Calculated properties

| compound | space group | system | method | average volume per atom [Å^3/atom] | measured |
|---|---|---|---|---|---|
| Tl$_2$PdCl$_3$Br | Amm2 | - | MACE-MPA-0 (machine-learned potential) | 34.9 | - |
| H$_2$I$_3$ | Fdd2 | - | LDA | 27.8 | - |
| Sc2ZnGeN4 | I-4 | +2.4% biaxial strain in the (110) plane | MACE-MPA-0 (machine-learned potential) | 13.5 | - |
| L12 PtNi$_3$ | - | (001) plane strained biaxially by +0.5% | MEAM (force field) | 12.0 | - |
| Ba2Zn4AlGaCd2 | Amm2 | - | PET-MAD-S 1.6 (machine-learned potential) | 23.6 | - |
| delta-Pd2Al3 | P-3m1 | +1% biaxial strain in the (11-20) plane | r2SCAN | 16.1 | - |
| TeSe2 | C2 | - | HSE06+D3 | 30.5 | - |
| Ba$_2$SrV$_2$O$_8$ | R$\bar{3}$m | - | r2SCAN | 15.4 | - |
| WNi3Cd2 | P4/mmm | - | TPSS | 14.1 | - |
| CrB-type YCo | Cmcm | - | r2SCAN | 20.1 | - |
| AlHfIr2 | Fm-3m | - | PBEsol | 15.5 | - |
| dilithium peroxide | C2/m | - | PET-MAD-S 1.6 (machine-learned potential) | 8.8 | LiO (P63/mmc): volume = 8.47 Å³/atom (diffraction) |
| La3BiS3 | C2/m | - | HISS | 34.0 | - |
| BaSbAs | Amm2 | at 3 gigapascals | vdW-DF | 32.7 | - |
| Heusler TiCo$_2$Al | - | - | PBEsol | 12.0 | - |
| zinc monoxide | F$\bar{4}$3m | - | r2SCAN+rVV10 | 11.7 | ZnO (P63mc): volume = 11.80 Å³/atom (diffraction) |
| Cu$_4$Zn$_2$Ge$_2$Se$_5$S$_3$ | P1 | - | r2SCAN | 20.5 | - |
| Sn3Ge5 | P-4m2 | -0.75% biaxial strain in the (110) plane | r2SCAN | 27.0 | - |
| Sn3O4 | P21/c | +3.6% biaxial strain in the (100) plane | LDA | 16.3 | - |
| MgB$_2$GeO$_6$ | R$\bar{3}$ | - | LDA | 8.5 | - |
| BaAu$_2$Sn$_2$ | P2$_1$/m | - | PET-OMat-S (machine-learned potential) | 27.2 | BaAu2Sn2 (P4/nmm): volume = 25.76 Å³/atom (273 K, diffraction) |
| Mg$_2$ZnN$_2$ | I4/mmm | at 12 gigapascals | PET-OMat-S (machine-learned potential) | 11.1 | - |
| rock-salt HgS | Fm-3m | - | rVV10 | 22.1 | HgS (F-43m): volume = 25.05 Å³/atom (diffraction) |
| Al$_2$Ga$_2$SnAs$_2$Se | C2 | - | r2SCAN0 | 24.4 | - |